First-principles data

Q: What does r2SCAN0 give for zinc orthovanadate (No. 64) (remark: without LO-TO splitting)?
A: The maximum zone-center phonon frequency (no LO-TO splitting) is 952 cm-1.

Task: estimate the HSE result for Sc3AlO6 (No. 206) (remark: without LO-TO splitting).
Answer: maximum zone-center phonon frequency (no LO-TO splitting) 696 cm-1

Q: What does HSE give for lead orthovanadate (No. 5) (remark: without LO-TO splitting)?
A: The maximum zone-center phonon frequency (no LO-TO splitting) is 873 cm-1.

Task: estimate the r2SCANh result for zinc azide (No. 5) (remark: without LO-TO splitting).
Answer: maximum zone-center phonon frequency (no LO-TO splitting) 2268 cm-1

Task: estimate the r2SCAN0 result for tetragonal zinc fluoride (remark: without LO-TO splitting).
Answer: maximum zone-center phonon frequency (no LO-TO splitting) 538 cm-1
In the lab, it shows a highest zone-centre phonon of 522 cm⁻¹ (rutile, single crystal, B2g mode).

Q: What does r2SCAN+U give for YCrGeO5 (No. 55) (remark: without LO-TO splitting)?
A: The maximum zone-center phonon frequency (no LO-TO splitting) is 867 cm-1.

Q: What does r2SCANh give for perovskite lanthanum yttrium oxide (remark: without LO-TO splitting)?
A: The maximum zone-center phonon frequency (no LO-TO splitting) is 616 cm-1.

Q: What does r²SCAN give for Zn2GeSe4 (No. 121) (remark: without LO-TO splitting)?
A: The maximum zone-center phonon frequency (no LO-TO splitting) is 277 cm-1.

Q: What does r²SCAN give for β-gadolinium molybdate (No. 113) (remark: without LO-TO splitting)?
A: The maximum zone-center phonon frequency (no LO-TO splitting) is 991 cm-1.

Q: What does r2SCAN+rVV10 give for AgInSiS4 (No. 82) (remark: without LO-TO splitting)?
A: The maximum zone-center phonon frequency (no LO-TO splitting) is 528 cm-1.

Q: What does r2SCANh give for Na2Nb4O11 (No. 161) (remark: without LO-TO splitting)?
A: The maximum zone-center phonon frequency (no LO-TO splitting) is 900 cm-1.

Q: What does HSEsol give for Mg4CdTe5 (No. 82) (remark: without LO-TO splitting)?
A: The maximum zone-center phonon frequency (no LO-TO splitting) is 267 cm-1.

Q: What does r²SCAN give for CaMnO2 (R-3m) (remark: without LO-TO splitting)?
A: The maximum zone-center phonon frequency (no LO-TO splitting) is 490 cm-1.

Task: estimate the r2SCAN+U result for low-temperature orthorhombic La2NiO4 (remark: without LO-TO splitting).
Answer: maximum zone-center phonon frequency (no LO-TO splitting) 691 cm-1

Task: estimate the r²SCAN result for Ba5Bi2O2 (No. 123) (remark: without LO-TO splitting).
Answer: maximum zone-center phonon frequency (no LO-TO splitting) 351 cm-1

Q: What does r2SCAN+U give for Cu2Sc2O5 (Pna21) (remark: without LO-TO splitting)?
A: The maximum zone-center phonon frequency (no LO-TO splitting) is 673 cm-1.

Q: What does r²SCAN give for Mg2InPN4 (No. 31) (remark: without LO-TO splitting)?
A: The maximum zone-center phonon frequency (no LO-TO splitting) is 912 cm-1.

Q: What does r2SCANh give for MgHgTe2 (No. 122) (remark: without LO-TO splitting)?
A: The maximum zone-center phonon frequency (no LO-TO splitting) is 255 cm-1.

Q: What does HSEsol give for CdZnTe2 (No. 122) (remark: without LO-TO splitting)?
A: The maximum zone-center phonon frequency (no LO-TO splitting) is 183 cm-1.

Q: What does r2SCAN+U give for tetragonal barium molybdate (remark: without LO-TO splitting)?
A: The maximum zone-center phonon frequency (no LO-TO splitting) is 908 cm-1.
When it is measured, the highest zone-centre phonon is 892 cm⁻¹ (spontaneous Raman).

Task: estimate the r2SCAN+rVV10 result for BaFeF4 (Cmc21) (remark: without LO-TO splitting).
Answer: maximum zone-center phonon frequency (no LO-TO splitting) 499 cm-1

Task: estimate the r2SCAN+U result for Mg3WO6 (No. 148) (remark: without LO-TO splitting).
Answer: maximum zone-center phonon frequency (no LO-TO splitting) 862 cm-1

Task: estimate the r2SCAN+rVV10 result for BaAu2GeSe4 (No. 23) (remark: without LO-TO splitting).
Answer: maximum zone-center phonon frequency (no LO-TO splitting) 272 cm-1

Task: estimate the r²SCAN result for AlTa2O6 (No. 65) (remark: without LO-TO splitting).
Answer: maximum zone-center phonon frequency (no LO-TO splitting) 852 cm-1